Formula & Space group & Case & expt. & Functional & Remark & Magnetic moment [μB/atom] \\
\hline
SrIr2O6 & P-31m & - & - & LDA & - & 0.17 \\
Sc2ZrCo3 & P4/mmm & - & - & r²SCAN+rVV10 & - & 0.23 \\
AcCuF6 & C2/m & P = 7.5 GPa & - & PBEsol & - & 0.00 \\
Fr2CuCl5 & P4/mmm & - & - & r2SCAN & - & 0.15 \\
ZrFe5 & F-43m & at 5 GPa & - & OFR2 & - & 1.77 \\
Fe2RuCd3 & P4/mmm & - & - & r2SCAN & - & 1.11 \\
cubic perovskite BaRuO3 & Pm-3m & - & saturation moment per atom 0.16 μB (3C cubic perovskite) & OFR2 & doubtful & 0.38 \\
VTe2 & R3m & in the unit cell of TaTe2 & - & rVV10 & - & 0.33 \\